We ran PET-OMat-S (machine-learned potential) on tetragonal Y4InTe2S in I4/mmm, No. 139 and found that its volume is 28 Å³ per atom. We ran EAM (force field) on L12 TiPd3 in Pm-3m, No. 221 and found that its volume is 16 Å³ per atom. In experiments on it, the volume is 13.94 Å³/atom (diffraction).